Simulation summary

SrAl2PbO6 (P4/mmm), under an applied pressure of 1.5 GPa
functional: r2SCAN meta-GGA
cell volume per atom: 10.6 Å3/atom

Sn2ZrTiO6 (Pmm2), -3% strain applied along the [010] axis
functional: r2SCAN meta-GGA
cell volume per atom: 13.8 Å3/atom

elpasolite Cs2LiLaCl6 (Fm-3m), under an applied pressure of 1 GPa
functional: PET-OMat-S (machine-learned potential)
cell volume per atom: 30.4 Å3/atom

AlBN2 (P-6m2)
functional: PBE+D3
cell volume per atom: 13.6 Å3/atom

Rh5PtB6 (R32)
functional: MACE-MPA-0 (machine-learned potential)
cell volume per atom: 10.3 Å3/atom

NbMoN2 (P-3m1), (0001) biaxial strain, ε = +3%
functional: PET-MAD-S 1.6 (machine-learned potential)
cell volume per atom: 10.8 Å3/atom

Hf2SeSH4 (P4/mmm)
functional: rev-vdW-DF2
cell volume per atom: 18.4 Å3/atom

CdHgSSe (R3m)
functional: vdW-DF-cx
cell volume per atom: 26.6 Å3/atom

HgZnTe2 (R3m), (0001) biaxial strain, ε = +3%
functional: PET-OMAD-S (machine-learned potential)
cell volume per atom: 32.4 Å3/atom

LiCuBi2S6 (R3)
functional: MACE-MPA-0 (machine-learned potential)
cell volume per atom: 21.7 Å3/atom

NbTi3O8 (P2/m)
functional: MACE-MPA-0 (machine-learned potential)
cell volume per atom: 11.1 Å3/atom

Ti2CO6 (C222)
functional: MACE-MPA-0 (machine-learned potential)
cell volume per atom: 15.2 Å3/atom

LiPbGe (P6_3/mmc)
functional: DFT-LDA
cell volume per atom: 21.7 Å3/atom

SnGe (I-4m2), under an applied pressure of 4 GPa
functional: PET-OMAD-S (machine-learned potential)
cell volume per atom: 21.4 Å3/atom

Ca2PtZn (Amm2), +0.8% strain applied along the [010] axis
functional: PET-MAD-S 1.6 (machine-learned potential)
cell volume per atom: 24.4 Å3/atom

B8 AlAs
functional: LAK
cell volume per atom: 18.3 Å3/atom
measured: AlAs (F-43m): volume = 22.67 Å³/atom (diffraction)

TeMoO6 (P4/mmm)
functional: GGA-PBE
cell volume per atom: 14.7 Å3/atom

WO2 (R3m)
functional: rev-vdW-DF2
cell volume per atom: 11.6 Å3/atom
measured: WO2 (P21/c): volume = 11.09 Å³/atom (diffraction)

antiperovskite Cr3GaN (Pm-3m)
functional: SevenNet-0 (machine-learned potential)
cell volume per atom: 11.2 Å3/atom

Pb4Se3Te (C2/m), (100) biaxial strain, ε = -0.75%
functional: PET-MAD-S 1.6 (machine-learned potential)
cell volume per atom: 30.8 Å3/atom

YVAl6 (Fmm2)
functional: GGA-PBEsol
cell volume per atom: 16.7 Å3/atom

KScTi2O6 (Pmm2)
functional: DFT-LDA
cell volume per atom: 11.9 Å3/atom

MnFeTe2 (P-3m1), -1% strain applied along the [0001] axis
functional: GGA-PBE
cell volume per atom: 19.7 Å3/atom

Zn8Se7Te (R3m), -1.5% uniaxial strain along [0001]
functional: Stillinger-Weber (force field)
cell volume per atom: 23.4 Å3/atom

Na5LiSe6 (P-62m), +1.6% strain applied along the [001] axis
functional: PET-MAD-S 1.6 (machine-learned potential)
cell volume per atom: 25.3 Å3/atom

AuCd3 (Pm-3m)
functional: GGA-PBEsol
cell volume per atom: 19.2 Å3/atom
measured: AuCd3 (P63cm): volume = 20.38 Å³/atom (diffraction)

Nb (Im-3m)
functional: GGA-PBE
cell volume per atom: 18.0 Å3/atom
measured: volume = 18.56 Å³/atom (diffraction)

wurtzite CdO, (11-20) biaxial strain, ε = +2%
functional: GGA-PBE
cell volume per atom: 17.4 Å3/atom
measured: unstrained CdO (Fm-3m): volume = 12.95 Å³/atom (diffraction)

PtNiGe (Amm2)
functional: GGA-PBE
cell volume per atom: 14.1 Å3/atom

CaZrSi2 (Amm2), -1% biaxial strain in the (001) plane
functional: PET-OMat-S (machine-learned potential)
cell volume per atom: 19.9 Å3/atom

AuGaZr2O6 (Pmm2)
functional: GGA-PBEsol
cell volume per atom: 13.6 Å3/atom

HfZr2TiO8 (Cmm2), (001) biaxial strain, ε = -1.5%
functional: r2SCAN meta-GGA
cell volume per atom: 11.9 Å3/atom